Calculated properties

Q: What does HSE06 give for YZnAsO (R-3m)?
A: The calculated band gap is 1.44 eV.
When YZnAsO (P4/nmm) is measured, the band gap is 1.9 eV (optical).

Q: What does DD-r²SCANH with spin-orbit coupling give for LiCuSiS3 (Cc)?
A: The calculated band gap is 3.36 eV.

Task: estimate the r²SCAN+rVV10 result for HgSe (Pm-3n).
Answer: calculated band gap 0.00 eV
In experiments on HgSe (F-43m), the band gap is 0.0 eV (zero-gap material).

Q: What does HSE06 give for SrLaAlHfO6 (R3)?
A: The calculated band gap is 6.11 eV.

Q: What does PBE0 give for Tl₁₁CuPa₄F₃₂ (C2)?
A: The calculated band gap is 4.10 eV.

Q: What does HSE06 give for AcGaO₃ (R-3c)?
A: The calculated band gap is 4.91 eV.

Q: What does r²SCAN give for K40Cu7PO16Se8 (Fmm2)?
A: The calculated band gap is 0.49 eV.

Task: estimate the HSE06 with spin-orbit coupling result for RbSbTe₂ (R-3m).
Answer: calculated band gap 0.99 eV